Calculated properties

Crystal  Space group  Case  experimental value  Functional  Remark  Result
CaGeS₂  Pm, No. 6  -  -  GW (G0W0 from HSE06)  -  calculated direct band gap 1.108 eV
dihafnium nitride  Pnnm, No. 58  -  -  r2SCAN  -  calculated VBM–CBM gap 0.00 eV
tantalum  Im3̄m, No. 229  +1.2% uniaxial strain parallel to [111]  unstrained Ta (Im-3m): band gap 0 eV (a metal, no gap)  HSE06  -  calculated VBM–CBM gap 0.00 eV
SrPdP  I41md  -1.5% uniaxial strain along [100], other dimensions held  -  PBEsol+DMFT  -  maximum long-time d-shell magnetic moment in the paramagnetic phase 0.028 μB; largest unscreened (instantaneous) d-shell local moment 0.669 μB; QP mass enhancement 1.016
LaCu  R3̄m, No. 166  -  -  MS1  doubtful: it includes the strain energy of another functional's geometry  formation energy per atom -0.15 eV per atom
Na₂LiAg₃C₆  R32, No. 155  -  -  r2SCAN  -  low-frequency dielectric constant 5.0
scandium oxysulfide  P3̄m1, No. 164  -  -  G0W0+BSE  -  binding energy E_b of the lowest-energy direct exciton 0.331 eV; RI at 589 nm (incl. excitons) 2.378
cadmium silicon phosphide chalcopyrite  -  +0.5% uniaxial strain parallel to [100]  -  PET-OMAD-S (machine-learned potential)  without LO-TO splitting  highest Γ-point phonon frequency 472 1/cm
Ga₄S₄TeSe  Imm2, No. 44  -  -  PBEsol  -  S-wave velocity of the polycrystalline material 2.192 km s⁻¹; θ_D^el 247.2 K
WMoGeSi3  Amm2  -  -  HSE06  -  electronic DOS in a window of about ±0.2 eV centered on the Fermi energy 0.054 states/eV per atom
LaCuTe  P4/nmm, No. 129  -  -  HSE06  -  electronic DOS in a window of about ±0.2 eV centered on the Fermi energy 0.142 states/eV per atom
PdGe₂  Pnnm, No. 58  -  -  PBEsol  -  electronic DOS in a window of about ±0.2 eV centered on the Fermi energy 0.343 states/eV per atom
AgIn₅  P4/mmm, No. 123  -  -  LDA  -  calculated VBM–CBM gap 0.00 eV
TaNb₃AsBi₃  Pmm2, No. 25  ε = +2.4% along [010], all other strain components zero  -  r2SCAN  -  mean distance to the closest neighbouring atom 2.803 Å; shortest center-to-vertex distance in the Ta coordination polyhedron 2.865 Å; longest Ta–neighbour distance in the first coordination sphere 2.874 Å
Sc₂AsN  P4/mmm, No. 123  -  -  PBEsol  -  bulk modulus B_0 122 GPa
YInCO  R3̄m, No. 166  -  -  MACE-MPA-0 (machine-learned potential)  -  C44 39.81 GPa; Hill-averaged Poisson ratio 0.309; longitudinal sound speed in the polycrystalline material 5.778 km s⁻¹; S-wave velocity of the polycrystalline material 3.036 km s⁻¹; θ_D^el 398.2 K